Hg7SnP4Br6 (P213): theory against experiment

### Volume
| source | value | notes |
|---|---|---|
| r2SCAN+rVV10 | 27.35 Å³/atom | calculated |
| experiment | 27.06 Å³/atom | diffraction |